DFT results

perovskite samarium scandate; HSE06 on r2SCAN+rVV10 geometries (remark: 4f levels left out); computed bandgap energy: 6.25 eV [experiment: SmScO3 (Pnma): band gap = 5.55 eV (film, ellipsometry)]
zinc blende ZnO with uncompensated vacancies on 6.25% of the O sites, stress-free, Zn48O45 cell; r2SCAN+rVV10 (remark: the same calculation in HSE06 missed its lab check); computed bandgap energy (counting any defect levels): 1.78 eV